Simulation summary

| Compound | Symmetry | System | Theory | Remark | Result | observed |
|---|---|---|---|---|---|---|
| TiTa₂NbO₈ | C2/m | on the lattice of TiV2NbO8 | BLYP | - | calculated band gap 0.00 eV | - |
| ZrTiTe₄ | P-3m1 | - | r²SCAN+rVV10 | doubtful: it includes the strain energy of another functional's geometry | energy of formation -0.91 eV per atom | - |
| Sr₂SbTaO₆ | I4/m | - | DFT-PBE | - | lowest optical phonon at the zone centre (negative if imaginary) -126.8 cm⁻¹ | - |
| B2 HfRu | - | - | DFT-PBEsol | - | energy of formation -0.78 eV per atom | formation enthalpy = -184 kJ/mol (by calorimetry) |
| BaSrHf₂O₆ | P4/mmm | - | GLLB-SC | - | calculated band gap 6.66 eV | - |
| Co₃Pt₂ | C2/m | - | DFT (LDA) | - | density of states within about 0.2 eV of the Fermi level 1.038 states/eV per atom; spin polarisation near the Fermi level -54.46 %; largest spin moment on one atom 1.714 μB | - |
| zinc-blende CdS | F-43m | at 1 GPa | DFT-PBE | doubtful | static permittivity 10.0 | CdS (P63mc) at ambient pressure: static permittivity = 8.7 (300 K) |
| K₅AgSe₃ | P-62m | +0.75% biaxial strain in the (0001) plane | PET-OMat-S (machine-learned potential) | - | volume 38.4 Å³ per atom | - |